DFT results

At the r2SCAN level, Mg2HfN3 [C2/m] shows an average volume per atom of 11.0 A^3/atom.
According to HSE06, CuCo7As16O48 [C2/m] has an average volume per atom of 9.9 A^3/atom.
At the r2SCAN level, Sr2GaPaO6 [P21/c] (no spin) shows an average volume per atom of 13.8 A^3/atom.
According to r2SCAN, silver tantalate [Pnn2] has an average volume per atom of 13.8 A^3/atom. Experimentally, AgTaO3 (R3c) has a volume of 12.10 Å³/atom (diffraction).
According to r2SCAN, ruthenium trioxide [P4_2/m] has an average volume per atom of 16.2 A^3/atom.
According to HSE06, YGaO3 [Pna2_1] (NSP calculation) has an average volume per atom of 13.4 A^3/atom.
At the r2SCAN level, CsRb5BaBi4Zr4O18 [P2/m] shows an average volume per atom of 18.6 A^3/atom.
At the r2SCAN level, Ag3Mg2TaO6 [C2/m] shows an average volume per atom of 12.8 A^3/atom.
At the r2SCAN level, Y2Sn3N6 [C2/m] shows an average volume per atom of 13.9 A^3/atom.
At the r2SCAN level, Ba3PO4N [P2_1/c] shows an average volume per atom of 16.9 A^3/atom.
According to r2SCAN, Zr3Ta2N4 [P6_3/mmc] has an average volume per atom of 12.5 A^3/atom.
According to r2SCAN, K2AuHgC8 [P-6m2] has an average volume per atom of 17.4 A^3/atom.
At the r2SCAN level, HfZr2Sn2N2 [R-3m] shows an average volume per atom of 16.6 A^3/atom.
At the r2SCAN+rVV10 level, KSr2YPtZn3 [P3m1] shows an average volume per atom of 32.6 A^3/atom.
According to r2SCAN, K2NiS2 [Immm] has an average volume per atom of 22.6 A^3/atom.
At the r2SCAN level, Zr3As3Te [I-43m] shows an average volume per atom of 23.3 A^3/atom.
At the r2SCAN level, LaYPd5Si2 [P4/mmm] shows an average volume per atom of 17.8 A^3/atom.
At the r2SCAN level, Lu2YSiC [Cmcm] shows an average volume per atom of 20.6 A^3/atom.
At the r2SCAN+rVV10 level, AgIrS2 [R-3m] shows an average volume per atom of 19.4 A^3/atom.
According to r2SCAN, Ca4Sc3Ir2O4 [I4/mmm] has an average volume per atom of 15.5 A^3/atom.
At the r2SCAN level, Hf2TaW3 [P-3m1] shows an average volume per atom of 17.8 A^3/atom.
According to r2SCAN, Ti4Nb2Re4Hg3 [I4/mmm] has an average volume per atom of 17.0 A^3/atom.
According to r2SCAN+rVV10, BiInSn6Te8 [Fm-3m] has an average volume per atom of 32.0 A^3/atom.
According to r2SCAN, ZnGa4As4Te [I-4] has an average volume per atom of 23.9 A^3/atom.